First-principles data

Formula & Space group & System & observed & Functional & Remark & Result \\
\hline
NiPt$_2$Co$_3$Pd$_2$ & I$\bar{4}$m2 & using the Fe$_2$Co$_3$Pt$_2$Ni cell parameters & - & r²SCAN & - & electronic DOS in a window of about ±0.2 eV centered on the Fermi energy 0.793 states/eV per atom; spin polarization near E$_F$ -59.64 %; maximum spin magnetic moment on a single atom 2.107 μB \\
Mg4La2PtCd & Amm2 & - & - & HSE & - & calculated bandgap 0.0 eV \\
Hf5RhRu4 & P4/mmm & +1% biaxial strain in the (001) plane & - & r²SCAN & - & unit-cell edge length a 3.269 Å; c-axis lattice parameter 15.96 Å; calculated density 13.62 g cm⁻³; mean NN distance 2.801 Å; shortest Rh–neighbor distance in the first coordination shell 2.811 Å; longest Rh bond length in the first coordination shell 2.811 Å \\
TaFeSr$_2$O$_6$ & P4/mmm & - & - & HSE & - & magnetic moment per atom 0.5 μ_B/atom \\
HfZrAg & Immm & - & - & r²SCAN & - & calculated density 10.03 g cm⁻³; mean NN distance 3.009 Å; unit-cell edge length a 4.565 Å; b-axis lattice constant 4.568 Å; c-axis lattice parameter 23.97 Å \\
Ca2BiGaS5 & Cmc21 & at 6 GPa & - & HSE & - & calculated bandgap 2.4 eV \\
Al$_2$CdC & P6$_3$/mmc & using the GaAl$_2$C cell parameters & - & r²SCAN & - & bulk modulus B$_0$ 148 GPa \\
Ni5AgSe & P4/mmm & on the lattice of Pd5AgSe & - & HSE & - & electronic DOS in a window of about ±0.2 eV centered on the Fermi energy 0.746 states/eV per atom \\
HgV$_8$ & I4/mmm & - & - & PET-MAD-S 1.6 (machine-learned potential) & - & bulk modulus B$_0$ 157 GPa \\
YScAl2N4 & I-4m2 & - & - & r²SCAN & - & harmonic mean of the directional hole effective masses 0.442 m0 \\
Al$_4$Au$_3$SrBaAs & Pmm2 & - & - & GGA-PBEsol & - & enthalpy of formation -0.6 eV/atom \\
Ca$_2$K$_3$F$_7$ & I4/mmm & - & - & PET-MAD-S 1.6 (machine-learned potential) & without LO-TO splitting & highest phonon wavenumber at q = 0 (without LO–TO splitting) 458 cm⁻¹ \\
Ni$_3$Co$_7$ & C2/m & - & - & SevenNet-l3i5 (machine-learned potential) & without LO-TO splitting & highest phonon wavenumber at q = 0 (without LO–TO splitting) 284 cm⁻¹ \\
CdInCsCl$_6$ & P312 & using the CsGaCdCl$_6$ cell parameters & - & GGA-PBEsol & - & elastic stiffness constant C$_{33}$ 25.43 GPa; elastic stiffness constant C$_{44}$ 8.30 GPa; Hill-averaged Poisson ratio 0.379; longitudinal wave speed c$_L$ in a polycrystal 3.035 km/s; transverse acoustic velocity v$_T$ in polycrystalline form 1.342 km/s; elastic Debye temperature θ$_D$ 143.2 K \\
GaAl6P2As5 & Imm2 & - & - & GGA-PBEsol & - & enthalpy of formation -0.4 eV/atom \\
In$_4$Y$_2$O$_9$ & Cm & +2% biaxial strain in (001), no Poisson relaxation & - & r²SCAN & - & energy difference ΔE with respect to the unstrained lattice 10.95 meV/atom; direction-averaged in-plane stress σ$_{ip}$ (positive for tension) 6.919 GPa \\
AlGa$_4$InN$_6$ & P3 & uniaxially strained by -1.5% along [0001] & - & LDA & - & energy difference ΔE with respect to the unstrained lattice 2.629 meV/atom; uniaxial stress σ (positive in tension) -4.649 GPa \\
naphthalene (C$_{10}$H$_8$) & - & - & band gap = 5.0 eV (lower end of the quoted range of measured gaps) & PBEsol+D3(BJ) & - & calculated bandgap 3.0 eV \\
Ni$_9$Fe$_2$Si & P4/mmm & - & - & r²SCAN & - & calculated bandgap 0.0 eV \\
AgBaP & P6$_3$/mmc & - & - & PET-OMat-S (machine-learned potential) & - & enthalpy of formation -0.7 eV/atom \\
ReMoNb$_2$Se$_8$ & P3m1 & - & - & GFN1-xTB (tight binding) & doubtful: it relaxed to a cell whose proportions differ from the given one's by over 8% & electronic DOS in a window of about ±0.4 eV centered on the Fermi energy 0.734 states/eV per atom \\
BeSiSb$_2$ & Pmm2 & - & - & r²SCAN & doubtful: the gap is so narrow that the bands may be crossed or inverted & calculated bandgap 0.1 eV \\
Sr2Ca4SeTe5 & C2/m & +2% uniaxial strain along [010], other dimensions held & - & GGA-PBEsol & - & calculated bandgap 1.4 eV \\
AlNbHf$_2$ & Cmcm & - & - & r²SCAN & - & cell volume per atom 19 Å3/atom \\
NaInS & R$\bar{3}$m & - & - & PET-OMat-S (machine-learned potential) & without LO-TO splitting & highest phonon wavenumber at q = 0 (without LO–TO splitting) 395 cm⁻¹ \\
SnLi$_2$Te$_3$ & Imm2 & - & - & HSE & - & cell volume per atom 32 Å3/atom \\
RuCuAg$_2$Co$_2$ & C2/m & - & - & PBEsol+DMFT & - & maximum long-time d-shell magnetic moment in the paramagnetic phase 1.291 μB; largest equal-time local magnetic moment of any d shell 1.767 μB; quasiparticle mass enhancement 2.524 \\
alpha-nickel molybdate & - & biaxially strained by +2.4% in the (001) plane & - & MACE-MPA-0 (machine-learned potential) & - & cell volume per atom 13 Å3/atom \\
Ni$_2$La$_2$O$_7$ & Fd$\bar{3}$m & - & - & GGA-PBEsol & - & cell volume per atom 12 Å3/atom \\
NiPt$_2$Fe$_4$Mn & P2/m & Pmmm configuration & - & r²SCAN & - & electronic DOS in a window of about ±0.4 eV centered on the Fermi energy 0.618 states/eV per atom; spin polarization near E$_F$ -54.32 %; maximum spin magnetic moment on a single atom 3.853 μB \\
AuHSe & P-1 & - & - & BEEF-vdW & - & enthalpy of formation 0.1 eV/atom \\
MoPt4Ni4 & I4/mmm & - & - & EAM (force field) & - & bulk modulus B$_0$ 204 GPa \\